First-principles data

1. monoclinic ICl [P2_1/c]: revPBE (remark: it relaxed far from the starting structure) volume 72.6 Å³ per atom [lab value: volume 35.72 Å³/atom (diffraction)]
2. monoclinic Tl2Te3 [Cc]: SCAN volume 35.5 Å³ per atom [lab value: volume 32.91 Å³/atom (diffraction)]